Calculated properties

r2SCAN+rVV10 run on orthorhombic KBi₂Cl₈ (space group Cmmm) finished: occupation n_3p per K atom = 6.0, E_F-referenced center of mass of the occupied K 3p partial DOS = -12.92 eV, occupation n_6s per Bi atom = 2.0, E_F-referenced center of mass of the occupied Bi 6s partial DOS = -9.91 eV, occupation n_6p per Bi atom = 1.8, occupation n_3p per Cl atom = 5.4
r2SCAN+rVV10 run on triclinic C₁₄H₈Cl₄N₂OS (space group P1̄) finished: S quadrupolar coupling constant C_Q (absolute value) = 29.5 MHz, highest nuclear quadrupole resonance frequency of sulfur = 14.8 MHz
DFT-r2SCAN run on HfZrAg6 (space group Pmm2) finished: stiffness coefficient c11 = 215 GPa, stiffness coefficient c12 = 81.0 GPa, stiffness coefficient c13 = 70.8 GPa, stiffness coefficient c22 = 173 GPa, stiffness coefficient c23 = 111 GPa, stiffness coefficient c33 = 196 GPa
r2SCAN+U run on monoclinic TlFe₃(CO₃)₄ (space group C2) finished: VB1–VB2 splitting in the spin channel of the VBM = 0.00 eV
DFT-r2SCAN run on triclinic ZnInSn (space group P1̄) finished: Zn 3d PDOS at E_F (states/eV/Zn atom) = 0.009, In 5s PDOS at E_F (states/eV/In atom) = 0.094, In 5p PDOS at E_F (states/eV/In atom) = 0.36, Sn 5s PDOS at E_F (states/eV/Sn atom) = 0.072, Sn 5p PDOS at E_F (states/eV/Sn atom) = 0.38
r2SCAN+rVV10 shifted to the HSE06 gap run on monoclinic Cs₂BaPb₂Se₄ (space group C2/m) finished: n(0) = 2.48, optical dielectric constant = 6.17, index of refraction at 589 nm = 2.84, birefringence Δn at long wavelengths = 0.182, birefringence at 589 nm = 0.383, direct absorption onset at α = 1 μm⁻¹ = 1.96 eV
DFT-r2SCAN run on Nb12SnSb3 (space group Pmmm) finished: volume-specific absorption cross-section σ_abs/V of a small sphere in H₂O (400–700 nm) = 10 μm²/μm³, volume-specific absorption cross-section σ_abs/V of a small sphere in H₂O (700–1350 nm) = 3.7 μm²/μm³
DFT-r2SCAN run on orthorhombic ZrNi (space group Pmma) finished: heat of formation = -0.38 eV per atom; vs observed: ZrNi (Cmcm): formation enthalpy = -101 kJ/mol (298 K, direct synthesis calorimetry)
DFT-r2SCAN run on hexagonal LuAl₃C₃ (space group P6₃/mmc) finished: Al–C nearest-neighbor distance = 1.96 Å, Lu–C nearest-neighbor distance = 2.49 Å
DFT-r2SCAN run on tetragonal GdAcV₂O₈ (space group I4̄m2), 155Gd Mössbauer spectrum finished: Gd Mössbauer isomer shift with respect to a source in SmPd₃ = 0.66 mm/s, Gd Mössbauer quadrupole coupling constant e²qQ = -0.81 mm/s, principal EFG component V_zz at the Gd site = -1.84 ×10²¹ V/m², Gd quadrupolar asymmetry parameter η_Q = 0.00
DFT-r2SCAN run on monoclinic La₃NiIn (space group C2/m) finished: width of the energy range where the principal components of Re ε differ in sign = 0.00 eV, absorptive part ε_2 of the interband dielectric function averaged from 800 to 2500 nm = 41
DFT-r2SCAN run on orthorhombic SrPd₅Te₂ (space group Immm) finished: principal EFG component V_zz at the Sr site = 2.77 ×10²¹ V/m², Sr quadrupolar asymmetry parameter η_Q = 0.25, Sr quadrupolar coupling constant C_Q (absolute value) = 20.4 MHz, highest nuclear quadrupole resonance frequency of strontium = 3.39 MHz, principal EFG component V_zz at the Te site = -7.72 ×10²¹ V/m², Te quadrupolar asymmetry parameter η_Q = 0.03
DFT-r2SCAN run on orthorhombic LaMg₂Ga₆ (space group Immm) finished: unscreened Drude plasma frequency ħω_p = 3.67 eV, minimum unscreened plasma energy over polarizations = 3.29 eV, position of the lowest plasmon resonance = 13.10 eV, percentage of solar radiation absorbed by an opaque slab = 39 %, daylight transmission at 10 nm thickness = 13 %, width of the energy range where the principal components of Re ε differ in sign = 0.00 eV
DFT-r2SCAN run on trigonal Tl₂IrF₆ (space group P3̄m1) finished: electron DOS mass m_de = 14 mₑ, conduction band effective density of states N_c at 300 K = 1.4e+21 per cm³, energy of the next same-spin conduction band above the lowest conduction band = 2.24 eV, hole effective mass = 20 mₑ, DOS effective mass m*_DOS (holes) = 24 mₑ, effective density of states in the valence band at 300 K = 3e+21 per cm³
r2SCAN+U run on CaNiGe2O6 (space group P21/c) finished: effective mass of electrons at an angle of 19° to the normal of the ab plane = 0.38 mₑ, electron effective mass along [010] = 0.40 mₑ, electron m* at 19° relative to the a axis = 0.41 mₑ
DFT-r2SCAN run on monoclinic Y₃PdGa₃ (space group C2/m) finished: Y 4d PDOS at E_F (states/eV/Y atom) = 0.66, Pd 4d PDOS at E_F (states/eV/Pd atom) = 0.19, Ga 4s PDOS at E_F (states/eV/Ga atom) = 0.015, Ga 4p PDOS at E_F (states/eV/Ga atom) = 0.34